Calculated properties

Experiment gives CuGaO2 (R-3m) a volume of 11.32 Å³/atom (diffraction). We ran PBEsol on 2H-CuGaO2 and found that its volume is 11 Å³ per atom. We ran MACE-MPA-0 (machine-learned potential) on trigonal LaY2GaO6 (P3m1) and found that its volume is 14 Å³ per atom.